Calculated properties

double perovskite Sr2MgWO6 (I4/m, #87) | PET-OMat-S (machine-learned potential) (remark: without LO-TO splitting) | highest optical phonon frequency at Γ: 811 cm⁻¹ [experiment: highest zone-centre phonon 857 cm⁻¹ (powder, Raman)]
PdCd3 (Pm-3m, #221), ε_[001] = -1.5%, uniaxial | PET-OMAD-S (machine-learned potential) | average volume per atom: 18.0 Å³ per atom
CuPt-ordered Ga2PAs | PET-MAD-S 1.6 (machine-learned potential) | average volume per atom: 21.5 Å³ per atom
GeSi2 (Cm), -1% uniaxial strain along [100] | HSE06@PBE | theoretical minimum direct energy gap: 0.992 eV
In4GaAlP6 (Pm), +1.5% uniaxial strain along [100] | DFT-PBE | lattice constant a: 7.220 Å | unit-cell edge length b: 4.082 Å | cell length c: 10.03 Å | theoretical density: 4.168 g/cm³ | mean nearest-neighbor separation: 2.472 Å | shortest P–X distance (X in the first shell): 2.398 Å
Ba2ZnBi2 (Ibam, #72), (010) plane strained biaxially by -1.5% | MACE-MPA-0 (machine-learned potential) | strain energy: 3.562 meV per atom | average in-plane stress (tensile positive): -1.022 GPa
AlSb (F-43m, #216), (001) plane strained biaxially by -1.2% | PET-MAD-S 1.6+D3(BJ) (machine-learned potential) | average volume per atom: 28.8 Å³ per atom [experiment: unstrained AlSb (F-43m): volume 28.86 Å³/atom (diffraction)]
Hf2CN (P4/mmm), +1% biaxial strain in the (100) plane | DFT-r2SCAN | near-Fermi-level density of states (DOS, window half-width ≈ 0.2 eV): 0.213 states/eV per atom | mean Fermi speed: 9.405 10⁵ m/s
TiSnS4 (P-3m1, #164), (0001) plane strained biaxially by +0.8% | DFT (LDA) | average volume per atom: 19.7 Å³ per atom
Y2Ge2O7 (C2/m), on the lattice of Y2Si2O7 | DFT-PBEsol | theoretical minimum direct energy gap: 4.276 eV
WMo3S8 (P-6m2, #187), (0001) plane strained biaxially by -1.6% | HSE06@PBE | theoretical band gap Eg: 1.44 eV
MgZn2HgSe4 (Pmm2, #25), (001)-plane biaxial strain: +1%, cell clamped out of plane | HSE06@PBE | theoretical band gap Eg: 1.46 eV
CsK3Cl4 (R-3m, #166), ε_[11-20] = -2.4%, uniaxial | DFT-PBE | hole effective mass (harmonic mean over directions): 1.874 m0 | strain energy: 1.232 meV per atom | uniaxial tensile stress (negative in compression): -0.422 GPa
Pb2Si3Ge5 (I-4m2) | rev-vdW-DF2 | ΔEf: 0.20 eV/atom
diamond cubic Si (Fd-3m) | DFT-PBE | lattice constant a: 5.469 Å | theoretical density: 2.281 g/cm³ | mean nearest-neighbor separation: 2.368 Å [experiment: a = 5.42 Å (298 K), density 2.33 g/cm³ (diamond type)]
Al2MoO6 (P42/mnm) | DFT-r2SCAN | ΔEf: -2.72 eV/atom
Na2ZnBr4 (Pnma, #62), (001) plane strained biaxially by -1.5% | HSE06@PBE | theoretical minimum direct energy gap: 4.996 eV
Co2NiPt (I4/mmm) | revPBE | theoretical band gap Eg: 0.00 eV
SnGeO4 (P2/c, #13), (001) plane strained biaxially by +1% | DFT-PBE | maximum first-shell bond length around germanium: 1.975 Å | lattice strain perpendicular to the (001) planes: -0.778 %
NiSbTe4 (P2/m, #10) | DFT-PBEsol | ΔEf: -0.11 eV/atom
Ru2Co2Ni (R3m, #160) | DFT-PBEsol | theoretical density: 10.63 g/cm³ | mean nearest-neighbor separation: 2.493 Å | lattice constant a: 2.583 Å | cell length c: 30.70 Å | average Ru-site bond length (12 nearest neighbors): 2.591 Å
GeSi2O6 (C222, #21), (001) plane strained biaxially by +0.8% | DFT-r2SCAN | average volume per atom: 14.6 Å³ per atom
ZrRe2O8 (P-3m1, #164) | DFT (LDA) | average volume per atom: 15.9 Å³ per atom
Li4InVO6 (Cm, #8), (001) plane strained biaxially by -1% | DFT-PBE | strain energy: 0.691 meV per atom | average in-plane stress (tensile positive): -0.931 GPa
rock-salt InN, using the ScN cell parameters | DFT (LDA) | bulk modulus B: 340 GPa [experiment: unstrained InN (Fm-3m): bulk modulus 170 GPa]
W2MoVS8 (Pmm2, #25), (010) plane strained biaxially by -2% | PBE+D3(BJ) | average volume per atom: 16.5 Å³ per atom
Nb2AsP (P-6m2) | MACE-MPA-0 (machine-learned potential) | GH: 111.6 GPa | Hill Young's modulus EH: 278.4 GPa | C11: 269.4 GPa | C12: 101.5 GPa | C13: 131.9 GPa | C33: 442.1 GPa
MgLu2O4 (I4/mmm, #139) | DFT (LDA) | lattice constant a: 3.667 Å | cell length c: 11.29 Å | theoretical density: 9.590 g/cm³ | mean nearest-neighbor separation: 1.964 Å | shortest O–X distance (X in the first shell): 1.833 Å | maximum first-shell bond length around oxygen: 2.063 Å
K5AgTe3 (P-62m, #189), pressurized to 1 GPa | DFT-PBE | theoretical band gap Eg: 1.19 eV
SnGe2Si7 (R3m, #160) | DFT-PBE (remark: doubtful: the gap is so narrow that the bands may be crossed or inverted) | theoretical band gap Eg: 0.04 eV
VS2, nanosheet | DFT-PBEsol (remark: doubtful) | near-Fermi-level density of states (DOS, window half-width ≈ 0.2 eV): 0.752 states/eV per atom | largest single-site spin moment (m_max): 0.113 μB
W5Mo2 (I4/mmm, #139) | EAM (force field) | average volume per atom: 15.9 Å³ per atom